Within rev-vdW-DF2, WTaS4 [P-6m2, #187] ((0001) plane strained biaxially by -1.5%) is found to have a density of states within about 0.2 eV of the Fermi energy of 0.402 states/eV per atom, an energy difference ΔE with respect to the unstrained lattice of 7.654 meV per atom and a mean in-plane stress (negative in compression) of -4.318 GPa.
Within revPBE, a two-dimensional structure of PbSe (uniaxially strained in-plane by +1%, normal to a shortest lattice vector, remaining dimensions unchanged) is found to have an electron band mass of 0.13 m_0.
Within DFT (PBE), CoGa2 [P4/mmm] (on the lattice of AgGa2) (remark: without LO-TO splitting) is found to have a highest phonon wavenumber at q = 0 (without LO–TO splitting) of 136 cm-1.
Zn5MgO6 [Cm, #8] ((001) plane strained biaxially by +2.4%) was studied in DFT (PBE), where its cell volume per atom equals 12.7 Å^3/atom.
Within vdW-DF-C09, MoO3 [Pnna, #52] is found to have a cell volume per atom of 12.9 Å^3/atom. When MoO3 (Pnma) is measured, the volume is 12.69 Å³/atom (diffraction).
MoK2Cl6 [Fm-3m, #225] ((111) plane strained biaxially by +2.25%) was studied in DFT (PBEsol), where its unit-cell parameter a equals 9.788 angstrom, its density ρ equals 2.743 g cm⁻³, its mean nearest-neighbor separation equals 2.599 angstrom, its distance from molybdenum to the closest atom in its first coordination shell equals 2.367 angstrom, its longest Mo–neighbour distance in the first coordination sphere equals 2.367 angstrom and its lattice strain Δd/d_0 of the (111) planes equals -1.445 %. Measurements on unstrained MoK2Cl6 (K2PtCl6 type, Fm-3m) find a = 9.85 Å.
Within vdW-DF2, 1T-NiTe2 is found to have a density of states within about 0.2 eV of the Fermi energy of 0.686 states/eV per atom and a mean magnitude of the group velocity on the Fermi surface of 4.498 10⁵ m/s.
SnGeO4 [Cmmm, #65] ((001) plane strained biaxially by +1%) was studied in DFT-LDA (remark: without LO-TO splitting), where its highest phonon wavenumber at q = 0 (without LO–TO splitting) equals 772 cm-1.
VTi3O8 [C222, #21] (under uniaxial strain of -3% in the [100] direction) was studied in DFT (PBEsol) (remark: doubtful), where its density of states within about 0.4 eV of the Fermi energy equals 0.279 states/eV per atom and its spin polarisation in the vicinity of the Fermi level equals 86.67 %.
Within DFT (PBE), Ga6P5As [Pmm2, #25] (biaxially strained by +1.6% in the (100) plane, cell otherwise fixed) is found to have a theoretical minimum direct energy gap of 0.927 eV.
TaGaO4 [P3121, #152] was studied in DFT-LDA, where its formation energy from the elements equals -2.59 eV/atom.
cubic TiSrO3 [Pm-3m, #221] (under uniaxial strain of +1.5% in the [111] direction) was studied in DFT (PBE), where its unit-cell parameter a equals 3.952 angstrom, its density ρ equals 4.937 g cm⁻³, its mean nearest-neighbor separation equals 2.136 angstrom, its distance from oxygen to the closest atom in its first coordination shell equals 1.976 angstrom, its longest O–neighbour distance in the first coordination sphere equals 1.976 angstrom and its average lateral strain equals -0.344 %. Measurements on unstrained TiSrO3 (cubic perovskite, Pm-3m) find a density of 5.18 g/cm³ (298 K). Measurements on unstrained TiSrO3 (cubic, Pm-3m) find a = 3.9 Å.
Al3PAsSb [P3m1, #156] was studied in SCAN, where its electron band mass equals 0.34 m_0.
Within PBE+U, Ni2LaBaO5 [P4/mmm, #123] is found to have a net spin moment of 0.33 μ_B/atom.
orthorhombic GeSe (under uniaxial strain of -1.5% in the [001] direction) was studied in rev-vdW-DF2, where its hole effective mass m_h* harmonically averaged over directions equals 0.318 m_0, its energy difference ΔE with respect to the unstrained lattice equals 0.357 meV per atom and its uniaxial stress (+ tensile, − compressive) equals -0.267 GPa.
Pb2BiTaO6 [Amm2] (-1% biaxial strain in the (001) plane) was studied in DFT (PBEsol), where its unit-cell parameter a equals 7.986 angstrom, its b-axis lattice constant equals 6.267 angstrom, its unit cell dimension c equals 6.635 angstrom, its density ρ equals 9.004 g cm⁻³, its mean nearest-neighbor separation equals 2.064 angstrom and its distance from tantalum to the closest atom in its first coordination shell equals 1.848 angstrom.
Within PET-OMat-S (machine-learned potential), Zr3Te2S [R32, #155] (remark: without LO-TO splitting) is found to have a highest phonon wavenumber at q = 0 (without LO–TO splitting) of 242 cm-1.
trigonal Te ((10-10) plane strained biaxially by -1%) was studied in DFT-LDA, where its energy difference ΔE with respect to the unstrained lattice equals 1.413 meV per atom and its mean in-plane stress (negative in compression) equals -0.718 GPa.
Within DFT (PBEsol), Pb2GeSi5 [Cm] (on the lattice of Sn2GeSi5) is found to have a mean nearest-neighbor separation of 2.433 angstrom and a ⟨d⟩ from the Pb site to its 4 NNs of 2.655 angstrom.
Within DFT (PBE), SnSi4C5 [I-4m2, #119] ((100) plane strained biaxially by -1.5%) (remark: doubtful) is found to have a hole effective mass m_h* harmonically averaged over directions of 0.550 m_0.
GeSi3 [P3m1, #156] (biaxially strained by +2% in the (10-10) plane, cell otherwise fixed) was studied in PBEsol0, where its theoretical bandgap equals 1.51 eV.
hexagonal NiMg2 was studied in DFT (PBEsol), where its unit-cell parameter a equals 5.142 angstrom, its unit cell dimension c equals 13.07 angstrom, its density ρ equals 3.571 g cm⁻³ and its mean nearest-neighbor separation equals 2.617 angstrom. Measurements on NiMg2 (P6222) find a = 5.19, c = 13.21 Å (NiMg2 type) and a density of 3.46 g/cm³ (NiMg2 type).
Within DFT (PBEsol), ZrHfGe4Si2O16 [C2/m, #12] ((001) plane strained biaxially by -0.75%) is found to have a cell volume per atom of 9.7 Å^3/atom.
PbHgSeTe [P3m1] was studied in DFT (PBEsol), where its formation energy from the elements equals -0.14 eV/atom.